First-principles data

TiSn3S4Te4 [C2/m, monoclinic], neutral Te-site vacancy (next to 2 Sn, 1 Te and 1 Ti), 36-atom cell by DFT-HSE06 → density of states within about 0.4 eV of the Fermi level 0.212 states/eV per atom
intermetallic BaCa2Zn2Ga2 [R-3m, rhombohedral] by DFT-r2SCAN → formation energy -0.4 eV per atom
HgF2 [Fm-3m], (110) surface, 9.8 Å film by DFT-r2SCAN → surface energy 0.5 J/m²
silicon ditelluride [Ibam, orthorhombic] by r2SCAN+D3(BJ) → density 4.519 g/cm³, mean distance to the nearest neighbour 2.523 Å, lattice constant a 6.775 Å, lattice constant b 9.548 Å, lattice constant c 6.436 Å, mean distance from Te to its 2 nearest neighbours 2.523 Å [lab value: SiTe2 (CdI2 type, P-3m1): density = 4.39 g/cm³ (pycnometry)]
intermetallic IrPt [P4/nmm, tetragonal], (100) surface, 8.2 Å film by DFT-HSE06 → density of states within about 0.2 eV of the Fermi level 0.997 states/eV per atom
Rb3HCl2, (11-20) film, about 9 Å thick ({110} on the underlying cubic axes), with K for the outermost Rb by DFT-r2SCAN → electron affinity 0.6 eV
Y2AgSe [Cmcm], (110) surface, 3.9 Å film by optPBE-vdW → density of states within about 0.2 eV of the Fermi level 1.202 states/eV per atom
orthorhombic strontium tin oxide [Pnma, orthorhombic], (001) surface, 11.4 Å film by DFT-r2SCAN → electron affinity 4.3 eV
Bi3GaO6 [P21/c], (001) surface, 4.1 Å film by DFT-r2SCAN (remark: doubtful: the cell's symmetry or starting geometry may have kept it from a lower structure) → computed band gap 2.1 eV
rubidium thallium iodide (RbTlI2) [R-3m, rhombohedral], In incorporated on the Tl sublattice, 1 in 7 by DFT-HSE06 → lattice constant a 5.147 Å, lattice constant c 25.21 Å, mean distance from the doped site to its 6 nearest neighbours 3.573 Å, change in volume per atom -0.132 %
B5PAs2Sb2 [Imm2, orthorhombic] by PET-OMat-S (machine-learned potential) → bulk modulus 117 GPa
Y2In5Sn [Pbam], neutral In-on-Sn antisite, 32-atom cell, from the pure elements by WC (remark: doubtful: it includes the strain energy of another functional's geometry) → formation energy 0.1 eV
intermetallic VW3Cr4 [P4/mmm, tetragonal] by DFT-PBEsol → density of states within about 0.2 eV of the Fermi level 0.605 states/eV per atom, shear modulus (Hill average) 124.5 GPa, Young's modulus (Hill average) 326.1 GPa, elastic constant C11 516.8 GPa, elastic constant C12 170.0 GPa, elastic constant C13 168.3 GPa
intermetallic BaIr2Sn2 [P4/nmm, tetragonal] by DFT-PBEsol (remark: without LO-TO splitting) → highest zone-center phonon frequency 191 cm⁻¹
Ti8N3O [C2/m, monoclinic], neutral Ti interstitial, 36-atom cell, from the pure elements by DFT-r2SCAN (remark: doubtful) → formation energy 5.1 eV
CuInCr4S8 [F-43m], Cl substituting for S (next to 3 Cr and 1 In), 1 in 16 by MACE-MPA-0 (machine-learned potential) → substitution energy 0.1 eV
hafnium zirconium carbide (Hf3ZrC4) [Pm-3m, cubic], neutral antisite Zr on the Hf sublattice, 64-atom cell by DFT-r2SCAN (remark: doubtful: the k-mesh, or the interpolation on it, may be too coarse) → density of states within about 0.4 eV of the Fermi level 0.096 states/eV per atom
cesium calcium cadmium sulfide (Cs2CaCd2S4) [C2/m, monoclinic], (010) surface, 6.3 Å film by DFT-HSE06 (remark: doubtful: the cell's symmetry or starting geometry may have kept it from a lower structure) → electron affinity 2.3 eV
chalcopyrite zinc tin diphosphide by r2SCANh → computed widest gap near the Fermi level 1.756 eV, computed gap between filled and empty levels 1.756 eV [lab value: band gap = 1.64 eV (chalcopyrite, photoelectrochemical measurement)]
intermetallic Pt5Zn4Ga [P4/mmm, tetragonal] by PET-MAD-S 1.6 (machine-learned potential) → lowest optical phonon at the zone centre (negative if imaginary) 36.81 cm⁻¹
V3Zn2N [P4132] by r2SCAN+rVV10 → volume 11 Å³ per atom
magnesium tin selenide (Mg3SnSe4) [I-42m, tetragonal], (100) surface, 6.1 Å film by DFT-HSE06 → electron affinity 4.0 eV
Zr2TiGeO8 [P2], Sb substituting for Ge, 1 in 4 by DFT (LDA) (remark: doubtful: the smearing may have much effect on the result) → net spin moment of the cell 0.954 μB, largest spin moment on one atom 0.181 μB
AgSe2NbO7 [Cmcm], Bi substituting for Se, 1 in 8 by HSE06+D3(BJ) → substitution energy -0.1 eV